[PBEsol] trigonal Li₂BaMgP₂O₈ (space group P3̄, No. 147), point defect Ge_P, 1/6 substitution: lattice parameter a = 5.078 angstrom, unit-cell parameter c = 7.090 angstrom, average of the 4 shortest interatomic distances from the doping site = 1.758 angstrom, volume change per atom = 1.898 %
[PBEsol] tetragonal In₄SbAs₃ (space group P4̄2m, No. 111), point defect Se_As (site 1 of 2), biaxial ε∥ = +3% on (001), 8.33% Se: lattice parameter a = 6.370 angstrom, unit-cell parameter c = 6.039 angstrom, average of the 4 shortest interatomic distances from the doping site = 2.787 angstrom, volume change per atom = 0.605 %
[PBE+D3(BJ)] hexagonal VSSe (space group P6₃mc, No. 186), two-dimensional structure, 1-layer slab: largest on-site spin moment = 0.860 μB, mean density of states in a window of roughly ±0.2 eV centred on EF = 0.300 states/eV per atom, spin polarization near the Fermi level = -8.02 %
[PBE+D3] triclinic InGa₅As₆ (space group P1, No. 1), point defect V_Ga× (site 4 of 5), calculated in a cell of 24 atoms: theoretical HOMO-LUMO gap = 0.000 eV
[LDA] BaPd2P2 (space group P4/mmm): mean density of states in a window of roughly ±0.4 eV centred on EF = 0.384 states/eV per atom
[PBE+D3(BJ)] rock-salt LiCl (space group Fm3̄m, No. 225), (110) slab, slab thickness = 9.0 Å: theoretical Eg^dir = 4.978 eV; vs observed: bulk LiCl (Fm-3m): band gap = 9.4 eV
[PET-OMat-S (machine-learned potential)] monoclinic MnRuP₂ (space group P2₁/m, No. 11), (001) slab, slab thickness = 18.0 Å: surface energy = 1.90 J/m^2
[PET-OMat-S (machine-learned potential)] tetragonal CsRb (space group P4/mmm, No. 123), point defect Cs_Rb×, supercell size: 32 atoms, chemical potential limit: Cs-rich (remark: doubtful: it relaxed to a cell whose proportions differ from the given one's by over 8%): energy of formation = -0.01 eV
[PET-MAD-S 1.6 (machine-learned potential)] trigonal AlIn₂F₉ (space group P3̄m1, No. 164): Debye temperature from elastic constants = 460.1 K
[LDA (VWN)] beta-InSe, two-dimensional structure, 3 monolayers: theoretical Eg^dir = 0.698 eV; vs observed: bulk InSe (P63/mmc): band gap = 1.28 eV
[PBEsol] orthorhombic ZrTi₃Ge₄Si₄ (space group C222, No. 21): E_form = -0.58 eV/atom
[HSE06] Si2GeN4 (space group P21/m), (010) surface, 5.9 Å film: CBM depth below vacuum = 4.07 eV
[PBEsol] stishovite (SiO2) (space group P42/mnm), neutral O vacancy, 24-atom cell: average outward displacement of the defect's nearest neighbors = -0.049 angstrom, maximum host-atom displacement Δr_max = 0.081 angstrom
[PBEsol] SnPt2S2Se4 (space group C2), sheet, 1 layer (remark: doubtful): electron effective mass m* = 0.66 m0
[PBE] NaYZnN2 (space group I4mm), (100) surface, 5.3 Å film: work function φ = 3.42 eV
[LDA] orthorhombic Hf₃Ge₃N₄O₆ (space group Amm2, No. 38) (remark: doubtful: it includes the strain energy of another functional's geometry): energy relative to the composition-weighted average of Hf₃N₂O₃ and Ge₃N₂O₃ in their Cmcm forms = 109.0 meV per atom
[PW91] Pd (space group Fm-3m), (111) surface, 17.9 Å film (remark: doubtful: it includes the strain energy of another functional's geometry): surface energy = 1.29 J/m^2; vs observed: Pd (fcc, Fm-3m): mean surface energy = 2.1 J/m²
[PBEsol] YIn₃, (111) slab, thickness ~10 Å, Mg replacing the outermost In atoms: work function φ = 3.59 eV
[PBEsol] orthorhombic Co₂PtPd (space group Pmmm, No. 47): magnetization M = 1.14 μB per atom
[r2SCAN] tetragonal AgInSe₂, (110) slab, slab thickness = 8.6 Å: CBM depth below vacuum = 4.46 eV
[PBE] NiB, (001) slab, approximately 9 Å thick: mean density of states in a window of roughly ±0.2 eV centred on EF = 0.294 states/eV per atom
[PBE+D3(BJ)] tetragonal AlGaAs₂ (space group P4/mmm, No. 123), point defect Si_Al, 1/8 substitution: mean density of states in a window of roughly ±0.4 eV centred on EF = 0.468 states/eV per atom
[PBEsol] Hf5CN4 (space group I4/m), neutral N vacancy, 30-atom cell: average outward displacement of the defect's nearest neighbors = 0.053 angstrom, maximum host-atom displacement Δr_max = 0.067 angstrom
[HSE06] trigonal YAl₃N₄ (space group P3m1, No. 156), (112̄0) slab, slab thickness = 6.5 Å: ionization potential = 5.26 eV